Simulation summary

C2H6Mg (P2_1/c), lattice fixed to that of C2H6Zn; evGW0@r²SCAN; theoretical VBM–CBM gap 5.1 eV
Cu2Cr3VS8 (R-3m); r²SCAN; cell volume per atom 17 Å3/atom
Ti4WCu3 (P4/mmm), -3% biaxial strain parallel to (100); r²SCAN; magnetic moment 0.3 μB/atom
rock-salt KBr (Fm-3m), -1.5% uniaxial strain along [111]; HSE; theoretical VBM–CBM gap 5.5 eV [experimental value: unstrained KBr (Fm-3m): band gap 7.5 eV]
Ca2AgAuAs2 (P-6m2); SCAN (remark: doubtful: it includes the strain energy of another functional's geometry); formation enthalpy -1.0 eV atom⁻¹
CsNa2PO4 (I-42m), lattice fixed to that of CsNa2VO4; GGA-PBEsol; effective mass of electrons 0.45 m_e
Cd6MgZnS6Se2 (Fmm2), biaxially strained by +3.6% in the (010) plane, cell otherwise fixed; r²SCAN; effective mass of electrons 0.15 m_e
V3Nb5 (P4/mmm); PET-OMat-S (machine-learned potential) (remark: without LO-TO splitting); highest optical phonon frequency at Γ 234 cm⁻¹
alpha-carbon tetrafluoride (C2/c), pressurized to 1 GPa; HSE06+D3 (remark: doubtful: two programs disagree under rVV10); a 8.295 Å; cell parameter along the b axis 4.150 Å; lattice constant c 8.068 Å; relative change in volume ΔV/V0 -9.546 % [experimental value: CF4 (C2/c): a = 8.435, b = 4.32, c = 8.48 Å (diffraction, on the paper's own axes)]
InTe2 (P-3m1), +0.5% biaxial strain in the (10-10) plane; DFT-LDA; theoretical VBM–CBM gap 0.0 eV
In7Te (Fm-3m), under uniaxial strain of +0.75% in the [110] direction; MACE-MPA-0 (machine-learned potential); total energy per atom referenced to zero strain 0.054 meV/atom; uniaxial normal stress (compression negative) 0.074 GPa
ordered CdS0.5Te0.5 (R3m), R3m ordered phase, 12% dissimilar pairs; SevenNet-l3i5 (machine-learned potential); energy per atom referenced to the R3m-ordered phase with 25% unlike pairs -0.640 meV/atom
Rh4NiSi2 (R-3m); HSE; compression modulus 245 GPa
Bi2Sb2SeTe5 (Cm), under +3% shear between [100] and [010]; rev-vdW-DF2; total energy per atom referenced to zero strain 2.490 meV/atom; shear stress component 0.811 GPa
MgVCo4Ga2 (P4/mmm); MACE-MPA-0 (machine-learned potential); formation enthalpy -0.3 eV atom⁻¹
MgAu2SiS4 (I-42m); GGA-PBEsol; harmonic mean of the directional hole effective masses 0.285 m_e
Ti2Zr2O (P4/mmm), +1.6% biaxial strain parallel to (110); r²SCAN; a 4.531 Å; lattice constant c 4.147 Å; mass density 5.739 g/cm^3; nearest-neighbor distance averaged over all atoms 2.350 Å; min. Zr–1NN distance 2.266 Å; longest center-to-vertex distance in the Zr coordination polyhedron 2.266 Å
MgTi2B6 (P6/mmm); DFT-LDA; formation enthalpy -0.8 eV atom⁻¹
B2SbAs (Cm), under uniaxial strain of +1% in the [100] direction; GLLB-SC; effective mass of electrons 0.28 m_e
VCu3 (P6_3/mmc); GGA-PBEsol (remark: not the ground state); density of states within about 0.2 eV of the Fermi energy 0.876 states/eV per atom; spin polarization ratio near the Fermi energy 0.23 %; G_VRH 61.30 GPa; aggregate Young's modulus Y (VRH) 163.5 GPa; C11 242.7 GPa; C12 152.3 GPa
Ti3MoSi4 (Pmmm), +1.5% biaxial strain parallel to (001); r²SCAN; a 3.575 Å; cell parameter along the b axis 4.416 Å; lattice constant c 7.408 Å; mass density 4.996 g/cm^3; nearest-neighbor distance averaged over all atoms 2.569 Å; min. Ti–1NN distance 2.564 Å
Ta2Nb2VN5 (P-6m2); WC (remark: doubtful: it includes the strain energy of another functional's geometry); formation enthalpy -1.5 eV atom⁻¹
NbFe2Co8 (C2/m); r²SCAN; density of states within about 0.4 eV of the Fermi energy 0.829 states/eV per atom; spin polarization ratio near the Fermi energy -46.87 %; max. atomic spin moment ms 2.790 μ_B
delta-WN (P-6m2); GGA-PBEsol; cell volume per atom 10 Å3/atom [experimental value: volume 10.23 Å³/atom (diffraction)]